In experiments on unstrained MoMgN2 (P63/mmc), the volume is 9.68 Å³/atom (298 K, diffraction).
Q: What does r2SCAN+SOC give for rocksaline MoMgN2 (uniaxial strain ε = +2% along [0001])?
A: The volume is 9.8 Å³ per atom.

Task: estimate the r2SCAN+rVV10 result for Al7InO12 (space group Pm).
Answer: volume 10.9 Å³ per atom

Q: What does PET-OMat-S (machine-learned potential) give for Co4Nb2Ta2SiGe3 (space group I-42m, No. 121)?
A: The transverse speed of sound in a polycrystal is 3.182 km/s and the elastic Debye temperature is 424.7 K.

Q: What does HSE06 give for GaAgSeTe (space group Cc, No. 9)?
A: The theoretical band gap is 1.24 eV.

Q: What does DSH+SOC give for ordered PbS0.4Se0.6 (space group I4/mmm, No. 139) (remark: doubtful: the k-mesh, or the interpolation on it, may be too coarse)?
A: The theoretical smallest direct gap is 0.155 eV.

Q: What does GFN1-xTB (tight binding) give for VTi3C4 (space group Cmmm)?
A: The lowest optical phonon at the zone centre (negative if imaginary) is 193.4 cm⁻¹.

Task: estimate the r2SCAN result for Co2Ni2GePb (space group P4mm, No. 99) (remark: without LO-TO splitting).
Answer: top optical phonon 297 cm⁻¹

Task: estimate the PBEsol result for the Mg-Ti-Rh-Tl compound MgTiRhTl (space group F-43m, No. 216) (remark: without LO-TO splitting).
Answer: top optical phonon 299 cm⁻¹